crystal  symmetry  case  functional  remark  result  experimental value
MgZnCuInS4  I-4, #82  strained +2.25% in shear between [001] and [110]  r²SCAN  -  static εr 8.7  -
TaRu3B  Pm-3m, #221  -  LDA  -  E_f -0.28 eV per atom  -
Mn2PtSn  F-43m  -  WC  not the ground state  net spin moment 1.89 μ_B/atom  -
ScSb2O4Cl  P4/mmm, #123  -  LDA (VWN)  -  CBM effective mass 0.27 mₑ  -
4H-Ge  P63/mmc  +2.4% biaxial strain in the (11-20) plane  GGA-PBEsol  -  average volume per atom 23.7 Å^3/atom  unstrained Ge (Fd-3m): volume = 22.63 Å³/atom (diffraction)
Cu2CdSiSe2Te2  C2  -  LDA  -  average volume per atom 24.2 Å^3/atom  -
ScPtAs  F-43m, #216  -  LDA  -  E_f -1.16 eV per atom  -
Ga3AlNAs3  Pmm2, #25  -  r²SCAN  -  near-Fermi-level density of states (DOS, window half-width ≈ 0.2 eV) 0.021 states/eV per atom  -
Ni2AuCu  P4/mmm, #123  -  PET-OMat-S (machine-learned potential)  -  lowest optical-branch frequency at the BZ center (negative for an imaginary mode) 125.0 1/cm  -
rock salt MgSe  -  [111] axis strained uniaxially by -1.5%  GGA-PBEsol  -  average volume per atom 20.0 Å^3/atom  -
KMgAsCl6  P312, #149  in the unit cell of KMgSbCl6  GGA-PBEsol  without LO-TO splitting  highest phonon wavenumber at q = 0 (without LO–TO splitting) 292 1/cm  -
HgZn2Se3  Cc, #9  -  PET-OMat-S (machine-learned potential)  -  GH 21.99 GPa; VRH Young's modulus 57.58 GPa; Voigt-Reuss-Hill Poisson ratio ν_VRH 0.309; isotropic aggregate VP 3.613 km/s; S-wave velocity of the polycrystalline material 1.899 km/s; Debye temperature ΘD from the average sound velocity 214.0 K  -
Mg6SO3Se2  P1, #1  (100) biaxial strain, ε = +1%  r²SCAN  without LO-TO splitting  highest phonon wavenumber at q = 0 (without LO–TO splitting) 540 1/cm  -
CdTe  -  (110) biaxial strain, ε = -1%  r²SCAN  -  crystal density 5.714 g/cm^3; average distance from each atom to its closest neighbor 2.826 Å; smallest first-neighbour distance of tellurium 2.826 Å; longest Te–neighbour distance in the first coordination sphere 2.833 Å; ε⊥ (normal to the (110) plane) 0.940 %  unstrained CdTe (cubic, F-43m): density = 5.86 g/cm³
Ti2TaSi2  P4/mbm, #127  -  SevenNet-0 (machine-learned potential)  -  E_f -0.78 eV per atom  -
GaGeTe  C2/m, #12  [100] axis strained uniaxially by +2.25%  LDA  -  average volume per atom 26.9 Å^3/atom  -